Crystal & Symmetry & System & Method & Remark & Result & measured \\
\hline
trigonal CoNi$_{3}$SiGe & P3m1 & under an applied pressure of 6 GPa & MACE-MPA-0 (machine-learned potential) & - & cell volume per atom 11 Å3/atom & - \\
m-ZrO$_{2}$ & - & -4.5% strain along [001], no Poisson relaxation & r2SCAN meta-GGA & - & electron effective mass m* 1.62 m_0 & - \\
monoclinic Au$_{2}$CdGeS$_{3}$Te & Cm & - & HSE06 hybrid DFT & - & calculated lowest direct band-gap energy E$_{dir}$ 1.021 eV & - \\
rhombohedral Pb$_{2}$Cd$_{2}$SnSe$_{5}$ & R3m & - & vdW-DF2 & doubtful: it includes the strain energy of another functional's geometry & ΔH$_{f}$ -0.4 eV/atom & - \\
Sb4S3Se2Te & P3m1 & +0.75% uniaxial strain along [1-100] & MACE-MPA-0+D3(BJ) (machine-learned potential) & - & energy difference ΔE with respect to the unstrained lattice 0.177 meV/atom; uniaxial stress (+ tensile, − compressive) 0.285 GPa & - \\
Lu2O3 & Cmcm & -2% biaxial strain in the (010) plane & PET-MAD-S 1.6+D3(BJ) (machine-learned potential) & - & cell volume per atom 12 Å3/atom & unstrained Lu2O3 (I213): volume 13.94 Å³/atom (diffraction) \\
rhombohedral KBa$_{2}$O$_{6}$Br & R$\bar{3}$ & - & revTPSS & - & strong-absorption onset (α = 10 μm⁻¹) 3.842 eV; 589 nm reflectivity 12.04 %; refractive index at a wavelength of 589 nm 2.062; optical constant k at λ = 589 nm 0.000; refractive index at a wavelength of 193 nm 2.492; optical constant k at λ = 193 nm 0.437 & - \\
TlNO2 & P3121 & +2.4% biaxial strain in the (0001) plane & HSE06 hybrid DFT & - & electron effective mass m* 1.21 m_0 & - \\